First-principles data

We ran r2SCAN+rVV10 on CuF3 (copper(III) fluoride) (space group C2/m) (-1.6% biaxial strain in the (001) plane) and found that its largest spin moment on one atom is 1.206 μB, its energy relative to the unstrained cell is 3.006 meV/atom and its mean in-plane stress, positive in tension is -2.591 GPa.

We ran r2SCAN-L on NiSnF6 (space group R-3) (-3% uniaxial strain along [0001]) and found that its largest spin moment on one atom is 1.741 μB, its energy relative to the unstrained cell is 1.003 meV/atom and its uniaxial stress, positive in tension is -1.755 GPa.

When FeC2N2S2 (space group C2/m) (+1.5% uniaxial strain along [100]) is calculated with r²SCAN (remark: not the ground state), the largest spin moment on one atom is 3.402 μB. Experimentally, unstrained FeC2N2S2 (C2/m) has an ordered moment of 4.95 μB (for Fe, 10 K, neutron powder diffraction).

We ran TPSS on BaMnZnF6 (space group P312) and found that its largest spin moment on one atom is 4.544 μB.

We ran WC on LiFeF4 (space group Cmmm) and found that its largest spin moment on one atom is 4.048 μB.

We ran PBEsol+SOC on DyRuSi3 (space group I4mm) and found that its largest spin moment on one atom is 4.558 μB and its largest orbital moment on one atom, in size is 3.016 μB.

We ran PBEsol+U on AsCrF6 (space group R-3) and found that its largest spin moment on one atom is 2.901 μB.

When FeGa2Te4 (space group P-42m) (-2.4% uniaxial strain along [001]) is calculated with r²SCAN (remark: not the ground state), the largest spin moment on one atom is 3.399 μB.

We ran revPBE0 on Mn2Pb3Se2Te3 (space group R3m) (remark: not the ground state) and found that its largest spin moment on one atom is 4.758 μB.

We ran TASK on gamma-nickel orthosilicate (-1.5% biaxial strain in the (111) plane) and found that its largest spin moment on one atom is 1.674 μB. Experiment gives Ni2SiO4 (Pnma) an ordered moment of 2.08 μB (for Ni, the larger of two sites' moments, at 2 K, by neutron diffraction, on a powder).

When BaSrMnWO6 (space group F-43m) is calculated with WC, the largest spin moment on one atom is 4.428 μB.

When LiFeF6 (space group R-3) (+5.4% shear strain between [0001] and [11-20]) is calculated with MS-PBEl, the largest spin moment on one atom is 2.307 μB.